DFT results

Pb3TeI3Cl (space group P-3m1) by vdW-DF3-opt2 => theoretical density 6.39 g cm⁻³, energy above the convex hull of competing phases 25 meV atom⁻¹
LiAsSe<sub>2</sub> (space group Cc) by DFT-r2SCAN => optical dielectric constant 9.45, lowest zone-center optical phonon frequency 63 1/cm, top of the phonon spectrum at Γ with the LO–TO correction applied 300 1/cm
PdK<sub>3</sub>C<sub>2</sub> (space group P-31m) by DFT-r2SCAN => total magnetic moment per atom 0.0 μB/atom
CuS (space group P42/mmc) by r²SCAN+rVV10 => volume 18 Å3/atom; vs expt.: CuS (P63/mmc): volume 17.01 Å³/atom (diffraction)
ScSiH (space group Cmcm) by DFT-r2SCAN => ΔE<sub>f</sub> -0.6 eV atom⁻¹
NaAlSnS4 (space group I-4) by DFT-r2SCAN => volume 26 Å3/atom
Li<sub>9</sub>Br<sub>7</sub>Cl<sub>2</sub> (space group Fm-3m) by HSE06, on the structure from r²SCAN+rVV10, of the electrons alone, at long wavelengths => Δn (HSE06) 0.000, refractive index n (HSE06) 1.784
LaLiGe<sub>2</sub> (space group Pnma) by r²SCAN+rVV10 => maximum plasma frequency 2.67 eV, plasma frequency anisotropy ω<sub>p</sub>,max/ω<sub>p</sub>,mid 1.6
KNaPb2O3 (space group P1) by HSE06 with spin-orbit coupling => fraction of the CBM spin texture along a single axis (HSE06) 70 %, conduction-band-edge spin splitting calculated with HSE06 201 meV, HSE06+SOC band gap 1.81 eV, fraction of the valence-band-edge spin texture along a single axis (HSE06) 59 %, VB-edge spin splitting Δ<sub>v</sub> from HSE06 6 meV, HSE06 Rashba coefficient α<sub>R</sub> at the CBM 1.39 eV Å
BaLiBr<sub>3</sub> (space group Ama2) by r²SCAN+rVV10 => volume 29 Å3/atom
Cd<sub>2</sub>NiCa (space group Cmcm) by r²SCAN, for the best-conducting or the mean polarisation (remark: above a zero of ε1 at 2.98 eV that is too damped to count) => lowest plasmon resonance energy (max-conductivity or avg. polarization) 9.16 eV
NbTi<sub>2</sub>O<sub>2</sub>N<sub>3</sub> (space group Cmc2<sub>1</sub>) by DD-r²SCANH with spin-orbit coupling => calculated bandgap energy 1.8 eV
LiC<sub>5</sub>O<sub>4</sub>N<sub>2</sub>H<sub>3</sub>·H<sub>2</sub>O (space group P1) by HSE06+D3 => calculated direct gap E<sub>g</sub>^dir 4.27 eV, theoretical density 1.75 g cm⁻³, energy above the convex hull of competing phases 91 meV atom⁻¹
KMgRhF6 (space group P312) by rev-vdW-DF2 => total magnetic moment per atom 0.0 μB/atom
SnNi<sub>2</sub>Y<sub>2</sub> (space group Immm) by DFT-r2SCAN => current spin polarization P (majority minus minority) 0.0 %
ScKSe<sub>2</sub> (space group R-3m), gap: own, wavelength: 589, thickness: 500 by r²SCAN+rVV10 with independent particles and r²SCAN+rVV10's gap, at 589 nm => real part of the refractive index at 589 nm (provided the direct gap exceeds the photon energy) 2.94, double refraction at 589 nm (if that is longer than the direct-gap wavelength) 0.473